Calculated properties

compound, symmetry, system, theory, remark, result, experimental value
rhombohedral Au₂Br₆Te, R3̄, -, PBEsol+D3, doubtful: it includes the strain energy of another functional's geometry, heat of formation -0.4 eV atom⁻¹, -
rhombohedral GeS₄Sb₂, R3m, +0.8% (0001) biaxial strain, rev-vdW-DF2, -, cell volume per atom 23 Å3/atom, -
wolframite-type NiMoO4, P2/c, +1.6% uniaxial strain along [010], r2SCAN meta-GGA, -, magnetic moment 0.3 μB per atom, -
monoclinic CoScSi₂Ta, C2/m, +1% (010) biaxial strain, MACE-MPA-0 (machine-learned potential), -, strain energy E_s 2.661 meV per atom; avg. in-plane stress (+ = tension) 2.858 GPa, -
rhombohedral As₅B₃In₅Sb₃, R3m, -, PET-OMAD-S (machine-learned potential), -, incompressibility 55 GPa, -
orthorhombic Al₅Sb₃Se₃, Pmm2, -, DFT (PBEsol), -, calculated lowest direct band-gap energy E_dir 0.624 eV, -
orthorhombic Al₂CrNi₃, Cmmm, parallel spins, r2SCAN meta-GGA, -, magnetic moment 0.7 μB per atom, -
cubic Ti, Pm3̄n, -, DFT (PBEsol), -, magnetic moment 0.4 μB per atom, -
ScCl3, Pmmn, -, DSH, -, calculated lowest direct band-gap energy E_dir 6.414 eV; median optical excitation energy 12.17 eV, -
monoclinic Ag₂Bi₂S₃Se₃Sr₂, Pm, -, HSE06 hybrid DFT, -, calculated band gap 1.7 eV, -
PtSi2, Pnnm, -, TPSS, -, cell volume per atom 16 Å3/atom, -
monoclinic Br₂ClHTl₄, P2/m, -, DFT-LDA, -, directional harmonic mean hole mass ⟨1/m_h*⟩⁻¹ 0.378 m₀, -
TaMoCo3Cu, R3m, -, r2SCAN+rVV10, -, magnetic moment 1.1 μB per atom, -
rhombohedral Sc₂Te₃, R3̄c, -, DFT (PBEsol), -, heat of formation -1.2 eV atom⁻¹, -
triclinic C₁₆H₃₀Si₂, P1̄, at 2 gigapascals, rVV10, without LO-TO splitting, highest-frequency Γ mode without LO–TO splitting 3067 cm^-1, -
trigonal N₂SeTi₂, P3̄m1, in the unit cell of Ti₂N₂S, HSE06 hybrid DFT, -, incompressibility 222 GPa, -
Pr2Hf2O5S2, I4/mmm, on the lattice of Pr2Ti2O5S2, DFT (PBEsol), -, mean nearest-neighbour distance 2.177 Å; average Hf-site bond length (5 nearest neighbors) 1.970 Å, -
monoclinic Ni₂Te₆V, C2/m, -, HSE06+D3(BJ), -, magnetic moment 0.2 μB per atom, -
trigonal FeO₆Sb₂, P3̄1m, -, PET-OMat-S (machine-learned potential), -, isotropic shear modulus μ (Hill approximation) 47.72 GPa; Hill-averaged Young's modulus 125.6 GPa; C11 251.4 GPa; C12 129.8 GPa; C13 55.33 GPa; C33 129.7 GPa, -
hexagonal CrP₆V₂, P6/mmm, -, DFT (PBEsol), -, cell volume per atom 12 Å3/atom, -
CoPtPdNi5, P4/mmm, +1% uniaxial strain along [110], DFT (PBEsol), -, average transverse strain -0.345 %, -
MnNbO3, R-3c, -, DFT-LDA, -, magnetic moment 0.9 μB per atom, -
Hf2Co6B, Fm-3m, -, r2SCAN meta-GGA, -, cell parameter a 7.476 Å; calculated density 11.47 g/cm3; mean nearest-neighbour distance 2.104 Å, -
Ge2N2O, Cmc21, -1.5% uniaxial strain along [100], HSE06 hybrid DFT, -, cell volume per atom 14 Å3/atom, unstrained Ge2N2O (Cmc21): volume 13.68 Å³/atom (diffraction)
tetragonal B₄CrCuNb₄, P4/m, -, r2SCAN meta-GGA, -, heat of formation -0.6 eV atom⁻¹, -
orthorhombic CdHg₃Te₄, Pmn2₁, -2.25% (001) biaxial strain, GAM, -, cell volume per atom 38 Å3/atom, -
monoclinic C₇H₇NO₂Te₄, P2₁/c, -, rVV10, -, incompressibility 16 GPa, -
orthorhombic CoFe₃MnPt, Pmm2, -, DFT (PBEsol), doubtful, calculated density 11.39 g/cm3; mean nearest-neighbour distance 2.437 Å; cell parameter a 2.567 Å; b 3.530 Å; unit cell dimension c 7.666 Å; average Co-site bond length (12 nearest neighbors) 2.507 Å, -
trigonal Pb₃SSe₂, P3̄m1, -, DFT-LDA, -, "C33 87.63 GPa; C44 55.02 GPa; isotropic Poisson ratio (VRH) 0.253; speed of sound (longitudinal, polycrystalline) 3.536 km s⁻¹; shear sound speed (polycrystalline) 2.032 km s⁻¹; Θ_D (elastic) 226.3 K", -
InAl5P2As4, P3m1, at 1.5 GPa, HSE06 hybrid DFT, -, dilatation ΔV/V -1.855 %, -
cubic CoGeIrMn, F4̄3m, -, MACE-MPA-0 (machine-learned potential), -, wavenumber of the lowest-lying optical phonon at the Brillouin zone centre (negative if imaginary) 149.7 cm^-1, -
Pb2HgS2Cl2, C2/m, +2% biaxial strain in the (001) plane, r2SCAN meta-GGA, -, cell volume per atom 31 Å3/atom, -